Calculated properties

CoCs2Ni2Se4 (P-1), transition: either by HSE06 fit to orders => Weiss temperature θ from exchange constants fitted to HSE06 spin-configuration energies 8 K
Ca2Fe7O11 (C2/m), transition: Néel by HSE06 fit to orders => Weiss temperature θ from exchange constants fitted to HSE06 spin-configuration energies -280 K
mullite-type Bi2Fe4O9, transition: Néel by HSE06 fit to orders => Weiss temperature θ from exchange constants fitted to HSE06 spin-configuration energies -834 K
spinel mercury chromite, transition: Curie by HSE06 fit to orders => Weiss temperature θ from exchange constants fitted to HSE06 spin-configuration energies 18 K; vs experimental value: Curie-Weiss temperature = -32 K (spinel)
F5MgV (C2/c), transition: Néel by HSE06 fit to orders => Weiss temperature θ from exchange constants fitted to HSE06 spin-configuration energies -4 K
orthorhombic manganese(II) orthovanadate, transition: either by HSE06 fit to orders => Weiss temperature θ from exchange constants fitted to HSE06 spin-configuration energies -152 K
Mn3O12Se4 (P-1), transition: Curie by HSE06 fit to orders => Weiss temperature θ from exchange constants fitted to HSE06 spin-configuration energies 12 K
β-manganese(II) pyrovanadate (C2/m), transition: Curie by HSE06 fit to orders => Weiss temperature θ from exchange constants fitted to HSE06 spin-configuration energies 38 K
NaYMnWO6 (P21), transition: Néel by HSE06 fit to orders => Weiss temperature θ from exchange constants fitted to HSE06 spin-configuration energies -42 K
O'3-sodium nickel dioxide, transition: Néel by HSE06 fit to orders => Weiss temperature θ from exchange constants fitted to HSE06 spin-configuration energies 0.0 K; vs experimental value: Curie-Weiss temperature = 36 K (from the magnetic susceptibility, on a powder)
Ni4O8Sr (R-3m), transition: Néel by HSE06 fit to orders => Weiss temperature θ from exchange constants fitted to HSE06 spin-configuration energies -17 K
Mn2O7PV (Cm), transition: Curie by HSE06 fit to orders => Weiss temperature θ from exchange constants fitted to HSE06 spin-configuration energies 31 K
spinel nickel orthogermanate, transition: Néel by HSE06 fit to orders => Weiss temperature θ from exchange constants fitted to HSE06 spin-configuration energies 13 K; vs experimental value: Curie-Weiss temperature = 0 K
3R-copper(I) ferrite, transition: Néel by HSE06 fit to orders => Weiss temperature θ from exchange constants fitted to HSE06 spin-configuration energies 32 K
Ni2O(SO4) (I41/amd), transition: Néel by HSE06 fit to orders => Weiss temperature θ from exchange constants fitted to HSE06 spin-configuration energies 11 K
O24Sc7V9 (P1), transition: Curie by HSE06 fit to orders => Weiss temperature θ from exchange constants fitted to HSE06 spin-configuration energies 6 K